{"formula": "Mg2Sr", "sg": "Fd-3m, No. 227", "xc": "r2SCAN meta-GGA", "remark": "doubtful", "density of states within about 0.2 eV of the Fermi level [states/eV per atom]": 0.750}
{"formula": "TlZrS2Cl", "sg": "P21/m, No. 11", "xc": "r2SCAN meta-GGA", "volume [Å³/atom]": 27}
{"formula": "La2AsSe", "sg": "Pmmn, No. 59", "xc": "OFR2", "density of states within about 0.2 eV of the Fermi level [states/eV per atom]": 0.373}
{"formula": "TiCu2Al3", "sg": "P4/mmm, No. 123", "xc": "HISS", "calculated band gap [eV]": 0.0}
{"formula": "L12 TiNi3", "sg": "Pm-3m", "experiment": "TiNi3 (P63/mmc): volume = 11.67 Å³/atom (diffraction)", "xc": "HSE06 hybrid DFT", "volume [Å³/atom]": 11}
{"formula": "B19 VPt", "sg": "Pmma, No. 51", "case": "uniaxial strain ε = +4.5% along [001]", "xc": "HSE06 hybrid DFT", "density of states within about 0.2 eV of the Fermi level [states/eV per atom]": 0.831, "mean Fermi velocity [10⁵ m/s]": 4.013, "energy relative to the unstrained cell [meV/atom]": 21.01, "uniaxial stress, positive in tension [GPa]": 10.30}
{"formula": "MgBePb2As4", "sg": "I-4, No. 82", "xc": "r2SCAN meta-GGA", "lowest optical phonon at the zone centre (negative if imaginary) [cm⁻¹]": 52.56}
{"formula": "Al2B3P4Sb", "sg": "R3m, No. 160", "xc": "PBEsol0+SOC", "calculated smallest direct gap [eV]": 2.481}